compound, symmetry, case, functional, remark, highest Γ-point phonon frequency [cm-1], experimental value
CuPt-ordered GaAlAs2, -, -, CHGNet 0.3.0 (machine-learned potential), without LO-TO splitting, 227, -
cubic barium zirconate, -, -1.6% equibiaxial strain in (110), PBE, without LO-TO splitting, 518, "unstrained BaZrO3 (cubic perovskite, Pm-3m): highest zone-centre phonon 520 cm⁻¹ (ceramic, IR spectroscopy)"
In2GaAlO6, "Cm, monoclinic", -, MACE-MPA-0+D3(BJ) (machine-learned potential), without LO-TO splitting, 721, -
cesium magnesium bromide (CsMgBr3), "P6_3/mmc, hexagonal", keeping the CsCdBr3 lattice, PBEsol, without LO-TO splitting, 308, -
Y2GaAlO6, "P-6m2, hexagonal", -, PBEsol, without LO-TO splitting, 810, -
AsGa4AlN6, "P3m1, trigonal", -, PET-MAD-S 1.6 (machine-learned potential), without LO-TO splitting, 720, -
Na2O, Fm-3m, "+2.4% biaxial strain in the (110) plane, other dimensions held", PBEsol, without LO-TO splitting, 266, -
Pb5STe4, "C2/m, monoclinic", -, MACE-MPA-0 (machine-learned potential), without LO-TO splitting, 204, -
CdMgAl4O8, "F-43m, cubic", -, SevenNet-l3i5 (machine-learned potential), without LO-TO splitting, 810, -
W4Mo, "R-3m, rhombohedral", -, EAM (force field), without LO-TO splitting, 248, -
strontium chromate (SrCrO4), "I4_1/amd, tetragonal", -, MACE-MPA-0 (machine-learned potential), without LO-TO splitting, 891, "SrCrO4 (P21/c): highest zone-centre phonon 970 cm⁻¹ (single crystal, Raman spectroscopy)"
WMoS2Se2, P-6m2, "+3.6% biaxial strain in the (0001) plane, other dimensions held", PBE+D3(BJ), without LO-TO splitting, 433, -
8H-zinc sulfide, "P6_3mc, hexagonal", [0001] axis strained uniaxially by +1.5%, PBE, without LO-TO splitting, 321, "unstrained ZnS (F-43m): highest zone-centre phonon 277.5 cm⁻¹ (16 K, Raman scattering)"
rock-salt lanthanum arsenide, "Fm-3m, cubic", -, SevenNet-l3i5 (machine-learned potential), without LO-TO splitting, 102, -
OsGe, "P2_13, cubic", -0.8% equibiaxial strain in (111), PET-OMAD-S+D3(BJ) (machine-learned potential), without LO-TO splitting, 315, -
Mg5SSe4, "I-4m2, tetragonal", -, PET-OMAD-S (machine-learned potential), without LO-TO splitting, 349, -